compound & space group & system & theory & result & expt. \\
\hline
Cr6Co16Si7 & I4/mmm, no. 139 & - & PBE & length of lattice vector a 7.780 Å; cell length c 10.99 Å & - \\
Hf2NbVN4 & C2/m, no. 12 & - & PBEsol & length of lattice vector a 10.16 Å; unit-cell parameter b 3.117 Å; cell length c 5.394 Å; ρ_calc 11.00 g cm⁻³; average nearest-neighbor distance 2.163 Å; conventional unit-cell parameter β 100.2 deg & - \\
LaTa3O9 & C2/m & - & PBEsol & length of lattice vector a 16.64 Å; unit-cell parameter b 5.541 Å; cell length c 9.674 Å; ρ_calc 7.511 g cm⁻³; average nearest-neighbor distance 2.001 Å; conventional unit-cell parameter β 125.1 deg & - \\
Ba2AgAuBi2 & P-6m2, no. 187 & -2% uniaxial strain parallel to [0001] & LDA & length of lattice vector a 4.868 Å; ρ_calc 9.123 g cm⁻³; average nearest-neighbor distance 3.063 Å; minimum distance from Ag to its nearest neighbors 2.811 Å; maximum first-shell bond length around silver 2.811 Å; average transverse strain 0.328 % & - \\
cubic PbZrO3 & Pm-3m, no. 221 & at a pressure of 4 GPa & PBE & length of lattice vector a 4.154 Å; ρ_calc 8.027 g cm⁻³; average nearest-neighbor distance 2.249 Å; minimum distance from Pb to its nearest neighbors 2.937 Å; maximum first-shell bond length around lead 2.937 Å; ΔV/V0 -2.398 % & PbZrO3 (cubic perovskite, Pm-3m) at ambient pressure: density = 7.9826 g/cm³ (520 K, X-ray density from lattice constant); PbZrO3 (cubic, Pm-3m) at ambient pressure: a = 4.15 Å (573 K) \\
CuGaO2 & P3m1 & -0.5% biaxial strain in the (0001) plane & PBE+D3(BJ) & length of lattice vector a 3.196 Å; cell length c 15.96 Å; ρ_calc 5.831 g cm⁻³; average nearest-neighbor distance 1.918 Å; minimum distance from Cu to its nearest neighbors 1.848 Å; maximum first-shell bond length around copper 2.086 Å & unstrained CuGaO2 (R-3m): density = 6.034 g/cm³ (X-ray) \\
orthorhombic SiS2 & - & - & PBE+D3(BJ) & length of lattice vector a 5.393 Å; unit-cell parameter b 9.555 Å; cell length c 5.520 Å; ρ_calc 2.153 g cm⁻³; average nearest-neighbor distance 2.139 Å & a = 5.564 Å (structure determination, on the paper's own axes), density = 2020 kg/m³ (298 K) \\
HfSeTe & - & 2D slab & PBE & length of lattice vector a 3.853 Å; unit-cell parameter b 6.693 Å; average nearest-neighbor distance 2.756 Å; thickness d from the bottommost to the topmost atom 3.695 Å; minimum distance from Hf to its nearest neighbors 2.685 Å; maximum first-shell bond length around hafnium 2.897 Å & - \\
MoReTe4 & P-6m2, no. 187 & - & rVV10 & length of lattice vector a 3.672 Å; cell length c 13.88 Å; ρ_calc 8.118 g cm⁻³; average nearest-neighbor distance 2.758 Å & - \\
Ca2SrTi3O9 & Amm2, no. 38 & -3% uniaxial strain parallel to [100] & PBEsol & length of lattice vector a 3.735 Å; unit-cell parameter b 16.57 Å; cell length c 5.573 Å; ρ_calc 4.385 g cm⁻³; average nearest-neighbor distance 1.974 Å; minimum distance from Ca to its nearest neighbors 2.389 Å & - \\
FeB-type MnB & - & (001)-plane biaxial strain: +1.5% & PBEsol & length of lattice vector a 5.441 Å; unit-cell parameter b 3.007 Å; cell length c 4.035 Å; ρ_calc 6.614 g cm⁻³; average nearest-neighbor distance 1.978 Å; minimum distance from Mn to its nearest neighbors 2.142 Å & MnB (Pnma): a = 5.563, b = 2.977, c = 4.147 Å (300 K, diffraction, on the paper's own axes); unstrained MnB (Pnma): density = 6.2 g/cm³ (288 K) \\
ZrMo3N4 & P-3m1, no. 164 & at a pressure of 9 GPa & r2SCAN & length of lattice vector a 2.872 Å; cell length c 11.44 Å; ρ_calc 8.841 g cm⁻³; average nearest-neighbor distance 2.166 Å; minimum distance from Mo to its nearest neighbors 2.144 Å; maximum first-shell bond length around molybdenum 2.180 Å & - \\